Simulation summary

According to DFT-HSE06, BeZnSe₂ (P-4m2, tetragonal) (-1% axial strain in the [001] direction) has a calculated smallest direct gap of 3.561 eV.
According to DFT-HSE06, AlZn2SbSO5 (P1) has a calculated smallest direct gap of 2.407 eV.
According to r2SCAN+D4, MgHg₄STe₄ (I-4m2, tetragonal) (+1.5% equibiaxial strain in (001), other strain components zero) (remark: doubtful: the gap is so narrow that the bands may be crossed or inverted) has a calculated smallest direct gap of 0.108 eV.
According to HSE06+D3, 3R-MoS₂ (-2% axial strain in the [1-100] direction) has a calculated smallest direct gap of 2.387 eV, an energy relative to the unstrained cell of 5.425 meV/atom and a uniaxial stress, positive in tension of -4.818 GPa.
According to DFT (LDA), Cu₄SnSiS₆ (Cm, monoclinic) (biaxially strained by -2.4% in the (001) plane) has a calculated smallest direct gap of 0.410 eV. Experimentally, unstrained Cu2Sn0.5Si0.5S3 (alloy, Cc) has a band gap of 1.4 eV.
At the DD-PBE0 level, Ag2TlBiI4Br2 (P1) (on the lattice of Na2TlBiI4Br2) shows a calculated smallest direct gap of 3.349 eV.
According to DFT-r2SCAN, B2AsSb (R3m) (+1.5% uniaxial strain along [1-100]) has a calculated smallest direct gap of 1.340 eV.
At the WC level, Mg2C3 (C2/m) shows a calculated smallest direct gap of 2.338 eV.
According to DFT-r2SCAN, Al₃AsSb₂ (P3m1, trigonal) has a calculated smallest direct gap of 0.827 eV.
At the DFT-PBEsol level, Sc₂InGaN₄ (Cmmm, orthorhombic) shows a calculated smallest direct gap of 0.651 eV.
At the LC-ωPBE level, ZnAlAsTe (R3m, rhombohedral) shows a calculated smallest direct gap of 6.447 eV.
At the AM05 level, CdBiS₂Br (C2/m, monoclinic) shows a calculated smallest direct gap of 1.763 eV.
According to B3LYP, B4PAsSb2 (Amm2) (+0.75% biaxial strain in the (010) plane) has a calculated smallest direct gap of 2.001 eV.
According to MVS, PSCl (P3m1) has a calculated smallest direct gap of 1.535 eV.
At the DFT-HSE06 level, Sn6SiO8 (F-43m) shows a calculated smallest direct gap of 2.612 eV and a median energy of the optical transitions of 6.076 eV.
According to evGW0@r2SCAN, SrC₂N₂Se₂ (C2/c, monoclinic) (in the CaC₂N₂Se₂ lattice) has a calculated smallest direct gap of 5.757 eV.
At the DFT (LDA) level, SnO (P2₁3, cubic) shows a calculated smallest direct gap of 2.095 eV. In experiments on SnO (P4/nmm), the smallest direct gap is 2.5 eV.
At the HISS level, GaB2P3 (P3m1) shows a calculated smallest direct gap of 2.488 eV.
At the DFT-r2SCAN level, ZrSiC₂ (P3m1, trigonal) (at 5 GPa) shows a calculated smallest direct gap of 1.065 eV.
According to DFT-HSE06, Ba₄SiGeO₈ (Pmn2₁, orthorhombic) (at 8 GPa) has a calculated smallest direct gap of 6.676 eV.
At the DD-RSH-CAM level, TiGeO₄ (P2₁2₁2, orthorhombic) shows a calculated smallest direct gap of 5.148 eV.
According to DD-r2SCANH, MgZnSSe (P6₃mc, hexagonal) (at 4 GPa) has a calculated smallest direct gap of 3.954 eV.
According to DFT-HSE06, KY₂NbO₆ (C2/m, monoclinic) has a calculated smallest direct gap of 5.470 eV.
At the HSE12s level, ordered AlP₀.₅As₀.₅ (P-4m2, tetragonal) (at 2 GPa) shows a calculated smallest direct gap of 2.072 eV.
According to N12-SX, AlBP₂ (R3m, rhombohedral) (at 1.5 GPa) has a calculated smallest direct gap of 2.601 eV.
At the SOGGA11-X level, ordered Ge₀.₂₅Si₀.₇₅ (P-6m2, hexagonal) (biaxially strained by -2% in the (0001) plane) shows a calculated smallest direct gap of 3.506 eV.
At the DFT-HSE06 level, BaSrTa₂N₂S₄ (I4mm, tetragonal) shows a calculated smallest direct gap of 0.719 eV.
At the DFT-HSE06 level, Mg₂ZnCd₂O₅ (Imm2, orthorhombic) shows a calculated smallest direct gap of 2.218 eV.
At the GW (G₀W₀@HSE06) level, CdZn₂Se₃ (P3m1, trigonal) (at 1.5 GPa) shows a calculated smallest direct gap of 2.304 eV.
According to DFT-HSE06, PdZnF4 (I-4) has a calculated smallest direct gap of 3.964 eV.
At the DSH level, Li₂CaZnSb₂ (P-4m2, tetragonal) shows a calculated smallest direct gap of 1.271 eV.
At the DFT-HSE06 level, Al₃BN₄ (P-43m, cubic) (at 1.5 GPa) shows a calculated smallest direct gap of 4.650 eV.